First-principles data

When Sr4PBiO in I4mm, No. 107 is calculated with PBE0, the average volume per atom is 29 Å3/atom.
When C5H5NO3 in Pnma, No. 62 is calculated with r2SCAN+D3(BJ), the average volume per atom is 10 Å3/atom. Experiment gives it a volume of 10.29 Å³/atom (293 K, diffraction).